Calculated properties

Ba2CaPbS4 (P2/m) by DFT-PBEsol → E_form -1.7 eV atom⁻¹
TaNi2Cu (I-4m2) by DFT-r2SCAN → volumetric mass density 12.13 g/cm3, average nearest-neighbour interatomic distance 2.548 angstrom, lattice parameter a 3.603 angstrom, c-axis lattice parameter 7.630 angstrom, mean Ta-site bond distance (CN = 12) 2.598 angstrom
Al2Se5 (I4/m), -0.5% (001) biaxial strain by DFT-r2SCAN → lattice parameter a 7.392 angstrom, c-axis lattice parameter 6.412 angstrom, volumetric mass density 4.255 g/cm3, average nearest-neighbour interatomic distance 2.453 angstrom, minimum first-shell distance around Al 2.416 angstrom, maximum distance from Al to its first-shell neighbors 2.416 angstrom
Tl3ClBr2 (P-3m1) by DFT-HSE06 → minimum optical phonon frequency ω_min at the Γ point (imaginary modes negative) 25.05 cm-1
AuSbS2 (Pnma) by optB88-vdW → E_form -0.2 eV atom⁻¹
Hf3Ti3In2 (C222) by WC (remark: doubtful: the average over energy may be far from the value at the Fermi level itself, and can even change the other way) → DOS near EF (about ±0.4 eV) 1.004 states/eV per atom
ZrTaRh2 (P4/mmm) by DFT-r2SCAN → minimum optical phonon frequency ω_min at the Γ point (imaginary modes negative) 96.27 cm-1
Pt3Ni2 (C2/m), with the lattice vectors of Rh3Ni2 by DFT-HSE06 (remark: doubtful: the cell isn't fully relaxed) → calculated band gap 0.0 eV
Te (tellurium) (P3121) by DFT-r2SCAN → Hill shear modulus 11.31 GPa, VRH Young's modulus 27.54 GPa, single-crystal elastic constant C11 20.58 GPa, single-crystal elastic constant C12 5.34 GPa, single-crystal elastic constant C13 16.89 GPa [experimental value: shear modulus = 15.7 GPa (291 K), Young's modulus = 41.2 GPa (A8), C11 = 34.4 GPa (trigonal, single crystal, 298 K), C12 = 8.45 GPa (single crystal), C13 = 25 GPa (trigonal, adiabatic)]
ScTiP2 (R-3m) by DFT-PBEsol → V/N 16 Å³/atom
ZrS3 (P21/m), -3% uniaxial strain along [010] by rVV10 → calculated direct gap Eg,dir 0.996 eV [experimental value: unstrained ZrS3 (ZrSe3 type, P21/m): smallest direct gap = 2.57 eV (single crystal, E perpendicular to b, optical absorption)]
VZr3Ti2N6 (P-3m1) by N12 → E_form -1.5 eV atom⁻¹
TaNb3AsSb3 (Pmm2) by LAK (remark: doubtful: it includes the strain energy of another functional's geometry) → E_form -0.2 eV atom⁻¹
KGaSi (P63/mmc) by DFT-PBEsol (remark: without LO-TO splitting) → highest-frequency Γ mode without LO–TO splitting 378 cm-1
SiGeS4 (I41/a) by M11-L → electron effective mass m* 0.35 mₑ
Ba2Ga3Si (P-6m2) by PET-OMAD-S (machine-learned potential) → E_form -0.5 eV atom⁻¹
SiC (carborundum) (Imm2), +2.25% biaxial strain in (010), no Poisson relaxation by DFT-r2SCAN → calculated direct gap Eg,dir 2.101 eV [experimental value: unstrained SiC (3C, F-43m): smallest direct gap = 5.8 eV (X5v-X1c critical point transition, assigned with band calculation, reflectivity)]
Pt2NiCuAl2 (R3m), +6.75% shear strain between [1-100] and [11-20] by PET-OMat-S (machine-learned potential) → strain energy 2.362 meV atom⁻¹, tangential stress 0.659 GPa
ZnYPd2 (P4/mmm) by DFT-HSE06 → E_form -0.9 eV atom⁻¹
CdZn4SeTe4 (R3m), -2.4% (10-10) biaxial strain by r2SCAN+D4 → V/N 27 Å³/atom
Ba3SrSbBr5 (Imm2) by revM06 (remark: doubtful: it includes the strain energy of another functional's geometry) → formation energy referenced to the C2/m phases of Sr4SbBr5 and Ba4SbBr5 -14.74 meV atom⁻¹
Mg2PtAl (P63/mmc) by DFT-r2SCAN → E_form -0.8 eV atom⁻¹
NiAs-type IrSn, +0.5% (11-20) biaxial strain by optB88-vdW → minimum optical phonon frequency ω_min at the Γ point (imaginary modes negative) 92.54 cm-1
PtSbTe (Pmn21) by DFT-PBEsol → E_form -0.4 eV atom⁻¹
wurtzite beryllium monoxide (P63mc), strained +3.6% in shear between [0001] and [1-100] by r2SCAN-L → strain energy 3.956 meV atom⁻¹, tangential stress 5.088 GPa
BaPbTi2O6 (Pmm2) by DFT-PBEsol → V/N 13 Å³/atom
Y2CuIn (Fm-3m) by PET-OMAD-S (machine-learned potential) → bulk modulus K 64 GPa
FeCo4 (R-3m) by PBEsol+DMFT → maximum dynamically screened moment of a d shell in the paramagnetic state 1.649 μ_B, largest instantaneous d-shell moment m_inst 2.331 μ_B, quasiparticle mass enhancement 2.483
Ca4CdAs (P4/mmm) by optB88-vdW → DOS near EF (about ±0.2 eV) 0.477 states/eV per atom
Hf3Sn2S5Se5 (P3m1) by r2SCAN+D3(BJ) → minimum optical phonon frequency ω_min at the Γ point (imaginary modes negative) 11.85 cm-1
Sr2Sb2O2S3 (C2/m), -2.4% (001) biaxial strain by DFT-PBEsol (remark: doubtful) → total (electronic + ionic) dielectric constant 63
Mn2AlIn3 (Fmmm) by DFT-HSE06 (remark: doubtful: the cell and its end members may not have kept one structure) → formation energy referenced to the P4/mmm phases of MnAl2 and MnIn2 40.93 meV atom⁻¹